NaGeI3 [No. 11]; DFT-LDA; theoretical smallest direct gap 1.812 eV
GaAlO3 [No. 155]; HSE06@PBE; theoretical largest energy gap near the Fermi level 5.849 eV; theoretical E_gap (HOMO-LUMO) 5.849 eV [lab value: GaAlO3 (alloy, R-3c): band gap = 6.45 eV (film, XPS energy-loss onset)]
ordered Si0.5Sn0.375Ge0.125 [No. 215]; PET-OMat-S (machine-learned potential); G_VRH 37.56 GPa; VRH-averaged elastic modulus E 92.12 GPa; Γ-point frequency of the computational cell's topmost phonon branch 351.1 cm^-1; mixing enthalpy with respect to F-43m SiSn and F-43m SiGe 21.93 meV atom⁻¹; Poisson's ratio from the Hill-averaged bulk and shear moduli 0.226; estimated Vickers hardness (empirical correlation) 5.672 GPa
strontium magnesium fluoride(010) surface [No. 36], 22.1 Å thick layer; GGA-PBE; electron affinity χ 1.59 eV
hexagonal cadmium selenide(10-10) surface, 11.2 Å thick layer; HSE06@PBE; IP 6.22 eV [lab value: CdSe (P63mc): ionisation energy = 6.65 eV]
ordered Ga0.5Al1.5O3 [No. 146]; DFT-LDA; cell volume per atom 8.7 Å^3/atom
ordered Zr0.5Ti0.5O2 [No. 26], N_O center (next to 1 Ti and 2 Zr), 1 out of 16; GGA-PBEsol; substitution energy 5.61 eV
ZrTiCl8 [P2]; PBE+D3(BJ) (remark: doubtful); orientationally averaged effective hole mass (harmonic average) 2.002 m_0
rock-salt BaO [Fm-3m], (001) surface, 16.8 Å film; LAK; electron affinity χ 0.90 eV [lab value: BaO (Fm-3m): electron affinity = 1 eV]
HfTi2N3(010) surface [No. 71], 4.4 Å thick layer; GGA-PBE; average nearest-neighbour interatomic distance 2.112 Å; separation of the film's two opposite outermost atomic planes 2.334 Å; min. internuclear distance 2.100 Å
HfZr2N3(110) surface [No. 139], 6.8 Å thick layer; GGA-PBE (remark: doubtful: it includes the strain energy of another functional's geometry); specific surface energy 1.44 J/m^2
MoReS4 [No. 6], two-dimensional structure, 4-layer; PBE+D3(BJ); theoretical bandgap energy 0.00 eV
Sc3HfZr2FeTe2 [No. 6]; GGA-PBE (remark: doubtful); N(E) within ~0.4 eV of EF 0.940 states/eV per atom; mixing enthalpy with respect to Amm2 Sc3Zr3FeTe2 and Amm2 Sc3Hf3FeTe2 -10.05 meV atom⁻¹
rock-salt cesium chloride(001) surface [No. 225], 13.8 Å thick layer; GGA-PBE; IP 5.79 eV [lab value: CsCl (Pm-3m): ionisation energy = 7.71 eV (photoelectric threshold)]
cesium hexafluorozirconate [No. 164]; DFT-LDA; cell volume per atom 17.6 Å^3/atom [lab value: volume = 19.81 Å³/atom (diffraction)]
ScGa3O6 [No. 146]; GGA-PBE; enthalpy of formation -2.22 eV/atom